Computed values

[r2SCAN meta-GGA] tetragonal ScNi2Ge2 (I4/mmm): volume per atom = 14.9 Å^3/atom
[r2SCAN+rVV10] CsLiS (Cmce): volume per atom = 28.0 Å^3/atom
[r2SCAN meta-GGA] monoclinic NiV2Se4 (C2/m): volume per atom = 18.8 Å^3/atom [observed: volume 17.41 Å³/atom (diffraction)]
[r2SCAN meta-GGA] monoclinic KNi2GeP (Cm): volume per atom = 20.0 Å^3/atom
[r2SCAN+rVV10] tetragonal Y4BiO4I (P4/mmm): volume per atom = 19.5 Å^3/atom
[r2SCANh] monoclinic YBiO2(TeO3) (Cm): volume per atom = 15.2 Å^3/atom
[r2SCAN meta-GGA] Th2Os (I4/mcm): volume per atom = 26.0 Å^3/atom
[r2SCAN meta-GGA] Na2Ga2O(BO3)2 (P-31c): volume per atom = 12.2 Å^3/atom
[r2SCAN meta-GGA] orthorhombic Pd3Sb (Pmma): volume per atom = 16.2 Å^3/atom
[r2SCAN meta-GGA] Sr3AgNiO5 (Imm2): volume per atom = 14.8 Å^3/atom
[DFT (PBE)] orthorhombic HfMnP (Pnma): volume per atom = 14.3 Å^3/atom
[r2SCAN meta-GGA] hexagonal YCuIn (P-62m), ISPIN = 1: volume per atom = 20.9 Å^3/atom
[DFT (PBE)] orthorhombic Ta3VOs2B3 (Pmma): volume per atom = 12.2 Å^3/atom
[r2SCAN+D4] trigonal IrAsBr (P-3m1): volume per atom = 21.8 Å^3/atom
[r2SCAN+U+rVV10] rhombohedral MnNbCl6 (R-3): volume per atom = 23.0 Å^3/atom
[DFT (PBE)] hexagonal NaSnN (P63mc): volume per atom = 18.2 Å^3/atom [observed: volume 17.44 Å³/atom (220 K, diffraction)]